{"compound": "MgPtO3", "space_group": "R3c", "system": "(11-23) surface", "method": "DFT-r2SCAN", "remark": "may be polar", "surface energy per unit area [J m⁻²]": 2.02}
{"compound": "HfGe4S6", "space_group": "#2", "system": "(100) surface plane", "method": "r²SCAN+rVV10", "surface energy per unit area [J m⁻²]": 0.19}
{"compound": "B2AsP", "space_group": "#33", "method": "PBEsol, with the gap widened to HSE06's", "ion-clamped dielectric constant (E_g increased to the HSE06 value)": 8.6, "total (electronic + ionic) dielectric constant with the gap shifted to that of HSE06": 8.7}
{"compound": "TiCo4Be3 intermetallic", "space_group": "#123", "method": "DFT-r2SCAN", "net spin moment [μB/atom]": 0.00}
{"compound": "Li2SiS3", "space_group": "#44", "method": "DFT-HSE06", "formation energy per atom [eV per atom]": -1.14}
{"compound": "SmMnSbO", "space_group": "#129", "method": "DFT-HSE06", "remark": "4f levels left out", "computed band-gap energy [eV]": 1.01}
{"compound": "Ba13GeO14", "space_group": "#11", "system": "gap: HSE06, wavelength: 589, thickness: 500", "method": "r²SCAN with independent particles and HSE06's gap, where absorption reaches 1 per μm", "photon energy at which the absorption coefficient reaches 1 μm⁻¹ [eV]": 1.61}
{"compound": "Ti2V5C4N3", "space_group": "#166", "method": "DFT-PBEsol", "phonon-limited electrical resistivity at 300 K in the lowest-resistivity direction [uOhm cm]": 53.00, "maximum-to-minimum directional resistivity ratio": 3.30, "ρ_ph(77 K) from Ziman's resistivity formula [uOhm cm]": 3.80, "phonon-limited (1/ρ)(dρ/dT) at T = 300 K [% per K]": 0.478, "electron mean free time in the Drude model at 300 K [fs]": 15.0, "plasma frequency (PBEsol) [eV]": 2.18}
{"compound": "Ca3Ge2Cl12", "space_group": "#12", "method": "r²SCAN+rVV10", "formation energy per atom [eV per atom]": -1.97}
{"compound": "SrCaS2", "space_group": "R-3m", "system": "temperature: 300", "method": "DFT-HSE06", "lattice thermal conductivity (LTC) along the highest-LTC direction, HSE06-BTE, 300 K [W/(m·K)]": 8.52, "average isotopically pure lattice thermal conductivity at 300 K (BTE, HSE06) [W/(m·K)]": 8.20, "relative weight of the four-phonon channel in the scattering of phonons that carry heat, from HSE06-based Boltzmann transport at 300 K [%]": 9.8, "MFP below which phonons contribute 50% of κ_lat at 300 K (HSE06, BTE) [nm]": 23.7, "lattice contribution to the a-axis thermal conductivity at 300 K (HSE06 + BTE) [W/(m·K)]": 8.52, "κ_ph,b (300 K, HSE06 BTE) [W/(m·K)]": 8.52}
{"compound": "NiZnGa2 intermetallic", "space_group": "#136", "method": "DFT-r2SCAN", "ratio of the second-largest to the largest principal plasma energy": 0.68, "solar absorption efficiency of a flat surface [%]": 38, "light transmittance τ_v of a layer of thickness 10 nm under daylight illumination [%]": 16, "plasmonic quality factor −ε_1/ε_2 at 532 nm": 0.29, "R at 532 nm [%]": 61, "absolute reflectance anisotropy between polarizations at 532 nm [points]": 5}
{"compound": "Nb2CH", "space_group": "P3m1", "system": "spin-orbit: if heavy", "method": "DFT-r2SCAN", "lowest principal value of ρ_e-ph at 300 K from r2SCAN with any correction for spin-orbit interaction [uOhm cm]": 10.83, "ρ_max/ρ_min over directions (r2SCAN, SOC-corrected where applicable)": 1.01, "electrical resistivity due to phonon scattering at 77 K in the Ziman approximation, using r2SCAN with any correction for spin-orbit interaction [uOhm cm]": 1.03, "relative increase in electron-phonon resistivity with temperature at 300 K in r²SCAN (spin-orbit correction included, if any) [% per K]": 0.431, "electron transport relaxation time τ_tr at 300 K (Drude model, r2SCAN, incl. any SOC correction) [fs]": 14.7, "r²SCAN intraband plasma frequency with spin-orbit coupling correction, if any [eV]": 5.53}
{"compound": "HgCdSn2P4 (mercury cadmium tin phosphide)", "space_group": "#82", "system": "temperature: 300", "method": "r²SCAN+rVV10", "max. principal κ_L (300 K, BTE, r2SCAN) [W/(m·K)]": 4.95, "r2SCAN-BTE orientationally averaged lattice thermal conductivity at 300 K in the isotopically pure limit [W/(m·K)]": 4.89, "4-phonon to total scattering rate ratio for heat-carrying modes (phonon BTE, r2SCAN, 300 K) [%]": 21.6, "Λ at κ_cum/κ_L = 0.5 (r2SCAN phonon BTE, 300 K) [nm]": 118.2, "lattice contribution to the thermal conductivity along a at 300 K (Boltzmann transport, r2SCAN functional) [W/(m·K)]": 4.95, "κ_lat,b (300 K, BTE, r2SCAN) [W/(m·K)]": 4.95}
{"compound": "ferroelectric perovskite cadmium titanium oxide", "space_group": "#33", "method": "r²SCANh", "computed direct band gap [eV]": 3.73, "bandgap calculated with spin–orbit coupling (SOC) [eV]": 3.73, "crystal density [g/cm^3]": 6.33, "decomposition energy ΔE_d (compound minus competing phases) [meV atom⁻¹]": 27, "experimental value": "CdTiO3 (perovskite type, Pnma): density = 6.33 g/cm³ (X-ray cell volume); CdTiO3 (Pnma): band gap = 2.8 eV (powder, diffuse reflectance)"}
{"compound": "PbLuMn2Te8 (lead lutetium manganese telluride)", "space_group": "#38", "method": "r²SCAN+rVV10", "absolute reflectance anisotropy between polarizations at 633 nm [points]": 5, "a* − b*": 5.0}
{"compound": "TiRe2Al", "space_group": "Fm-3m", "system": "(211) surface", "method": "DFT-r2SCAN", "work function φ [eV]": 4.22}
{"compound": "disodium ditungstate", "space_group": "#36", "method": "DFT-r2SCAN", "bulk modulus [GPa]": 88}
{"compound": "Pb3GeO4", "space_group": "#217", "method": "DFT-r2SCAN", "crystal density [g/cm^3]": 8.90, "decomposition energy ΔE_d (compound minus competing phases) [meV atom⁻¹]": 305, "total density of states (TDOS) at E_F [per eV per atom]": 0.32}
{"compound": "SrNiH3 (strontium nickel hydride)", "space_group": "#221", "method": "DFT-r2SCAN", "crystal density [g/cm^3]": 5.08, "decomposition energy ΔE_d (compound minus competing phases) [meV atom⁻¹]": 27, "cohesive energy [eV per atom]": 3.14, "total density of states (TDOS) at E_F [per eV per atom]": 0.18}
{"compound": "Ta8MoGa2Sn intermetallic", "space_group": "#66", "method": "DFT-r2SCAN", "volume [Å³/atom]": 17.4}
{"compound": "KCu4S3", "space_group": "P4/mmm", "system": "spin-orbit: if heavy", "method": "DFT-r2SCAN", "lowest principal value of ρ_e-ph at 300 K from r2SCAN with any correction for spin-orbit interaction [uOhm cm]": 56.77, "ρ_max/ρ_min over directions (r2SCAN, SOC-corrected where applicable)": 5.49, "electrical resistivity due to phonon scattering at 77 K in the Ziman approximation, using r2SCAN with any correction for spin-orbit interaction [uOhm cm]": 14.73, "relative increase in electron-phonon resistivity with temperature at 300 K in r²SCAN (spin-orbit correction included, if any) [% per K]": 0.354, "electron transport relaxation time τ_tr at 300 K (Drude model, r2SCAN, incl. any SOC correction) [fs]": 13.0, "r2SCAN plasma frequency [eV]": 2.19}
{"compound": "Sr5Pd4S (strontium palladium sulfide)", "space_group": "#71", "method": "DFT-r2SCAN", "modulus of rigidity [GPa]": 23, "Young modulus [GPa]": 59}
{"compound": "cadmium tin diphosphide", "space_group": "#115", "system": "temperature: 300, grain: 20, mass of: Cd, mass: 65.4", "method": "Boltzmann equation in PET-MAD, on a structure that the potential relaxed and DFT didn't, with Cd's mass set to 65.4", "average lattice thermal conductivity at 300 K from the Boltzmann transport equation (machine-learned potential, mass of one element changed) [W/(m·K)]": 30.04, "κ_L along the highest-κ_L direction with one element's mass modified (BTE, MLIP, 300 K) [W/(m·K)]": 30.75, "Boltzmann-transport lattice thermal conductivity κ_l along the poorest-conducting direction at 300 K from a machine-learned force field after mass substitution on one element [W/(m·K)]": 28.62, "κ_L,max/κ_L,min at 300 K with the mass of one element altered (MLIP, BTE)": 1.07, "isotopically pure κ_lat at 300 K (orientational average, phonon BTE, machine-learned force field, mass substitution on one element) [W/(m·K)]": 32.82, "average phonon linewidth-to-frequency ratio at 300 K from the Boltzmann transport equation using a machine-learned potential with the mass of one element altered [%]": 0.44}
{"compound": "PtRe2O6 (platinum rhenium oxide)", "space_group": "#162", "method": "DFT-r2SCAN", "modulus of rigidity [GPa]": 148, "Young modulus [GPa]": 374}